| Formula | Space group | System | Theory | Result | experiment |
|---|---|---|---|---|---|
| C7GeSi8 | Pm, monoclinic | +1% biaxial strain in the (100) plane | PBE | V/N 11.7 Å3/atom | - |
| hexagonal B2Hf | - | - | PBE | bulk modulus B_0 253 GPa | bulk modulus 282 GPa (powder, radial X-ray diffraction under pressure) |